Computed values

In4AlP3Sb2 [Imm2, orthorhombic], external pressure of 4 GPa | r2SCAN | calculated VBM–CBM gap 0.69 eV
Au3Ni [P63/mmc] | PBEsol+SOC | calculated VBM–CBM gap 0.00 eV
Sc2AlN3 [P-3m1, trigonal] | sX-LDA | calculated VBM–CBM gap 1.21 eV
In2YSi2 [I4/mmm, tetragonal], with the lattice vectors of Mg2YSi2 | HSE06 | calculated VBM–CBM gap 0.00 eV
CaZnAsN [P4/nmm, tetragonal] | LDA | calculated VBM–CBM gap 0.00 eV
PtSSe [C2/m, monoclinic], (100) biaxial strain, ε = -1.2% | DD-RSH-CAM | calculated VBM–CBM gap 1.14 eV
HgZn2CdSSe3 [Cm, monoclinic], +1.5% biaxial (001) strain at constant perpendicular cell length | r2SCANh | calculated VBM–CBM gap 1.26 eV
silver aluminium selenide (AgAlSe2) [P3m1, trigonal] | HSE06 | calculated VBM–CBM gap 1.85 eV [expt.: AgAlSe2 (I-42d): band gap = 2.55 eV]
W2IrCu [Cmmm, orthorhombic] | HISS | calculated VBM–CBM gap 0.00 eV
CsHBrI [Pm, monoclinic] | PBEsol | calculated VBM–CBM gap 3.94 eV
Ba2LaRuO6 [P-1, triclinic], +1% biaxial (100) strain at constant perpendicular cell length | PBEsol+DMFT (remark: not the ground state) | calculated VBM–CBM gap 1.25 eV
MoCo3 [Pmmn, orthorhombic] | optPBE-vdW | calculated VBM–CBM gap 0.00 eV